The 121Sb Mössbauer spectrum of Ti2Ni2SnSb in I-42d was studied in r2SCAN meta-GGA, where its chemical isomer shift of antimony with respect to InSb equals 2.83 mm/s, its quadrupole coupling eQV_zz at the Sb site equals -0.43 mm/s, its zz component of the Sb electric-field-gradient tensor in its principal axis system equals 0.97 ×10²¹ V/m² and its quadrupole asymmetry parameter for antimony equals 0.00.
Hf2CoNi in Fm-3m was studied in r2SCAN meta-GGA, where its Hf local moment equals -0.15 Bohr magnetons, its Co local moment equals 1.39 Bohr magnetons and its Ni local moment equals -0.33 Bohr magnetons.
In experiments on Cs3TiF7 (P4/mbm), the volume is 20.60 Å³/atom (diffraction). Cs3TiF7 in P4/mbm was studied in r2SCAN meta-GGA, where its volume equals 20.3 Å³ per atom.
CsTlGeOS2 in C2/m was studied in r2SCAN+rVV10, where its energy above hull (E_hull) equals 21 meV atom⁻¹, its crystal binding energy relative to isolated atoms equals 3.84 eV atom⁻¹, its crystal density equals 4.94 g/cm3 and its formation enthalpy with spin-orbit coupling equals -1.118 eV atom⁻¹.